First-principles data

crystal, symmetry, method, remark, bulk modulus [GPa], measured
CoFeMn₂, "P4/mmm, no. 123", SevenNet-0 (machine-learned potential), -, 94, -
Bi₂Na, "Fd-3m, no. 227", LDA, -, 36, -
K2S, Fm-3m, PET-OMat-S (machine-learned potential), -, 20, -
InGa3Al2P6, Cm, PET-OMAD-S (machine-learned potential), -, 77, -
V₂CoS₂Se₂, "Cm, no. 8", PET-OMat-S (machine-learned potential), -, 84, -
InTe, "P6₃/mmc, no. 194", PBE+D3(BJ), -, 23, InTe (I4/mcm): bulk modulus 28.7 GPa (high-pressure diffraction)
IrPd2Au3, C2/m, PET-OMAD-S (machine-learned potential), -, 198, -
rock-salt GaAs, "Fm-3m, no. 225", r2SCAN, -, 81, "GaAs (F-43m): bulk modulus 74.8 GPa (single crystal, 300 K, from single-crystal elastic constants)"
GeSiS4, I-4, MACE-MPA-0 (machine-learned potential), -, 23, -
Nb₂HfCN₂, "C2/m, no. 12", PET-OMat-S (machine-learned potential), -, 265, -
B1 LaP, -, PBE, -, 73, bulk modulus 67 GPa
L12 Fe3Ni, Pm-3m, PBEsol, -, 180, -
CoCaF₄, "Cmmm, no. 65", PET-OMat-S (machine-learned potential), -, 79, -
SiH, P-3m1, LDA, -, 29, -
In₂PAs, "P-4m2, no. 115", SevenNet-l3i5+D3(BJ) (machine-learned potential), -, 60, -
Ir₂CoRh, "C2/m, no. 12", SevenNet-l3i5 (machine-learned potential), not the ground state, 291, -
ZrNbC₂, "P4/nmm, no. 129", SevenNet-l3i5 (machine-learned potential), -, 247, -
InGa2Al2Sb5, Imm2, PBEsol, -, 51, -
Cu₂Ni₂Co, "R3m, no. 160", EAM (force field), -, 149, -
Nb₂Ta₂HfN₅, "R-3m, no. 166", PET-OMat-S (machine-learned potential), -, 282, -
Ga₃NPAs, "P3m1, no. 156", PBEsol, -, 91, -
potarite (HgPd), "P4/mmm, no. 123", PET-OMat-S (machine-learned potential), -, 113, -
SnGe, "R-3m, no. 166", MACE-MPA-0 (machine-learned potential), -, 48, -
SnCu₂Ag, "Amm2, no. 38", SevenNet-0 (machine-learned potential), -, 98, -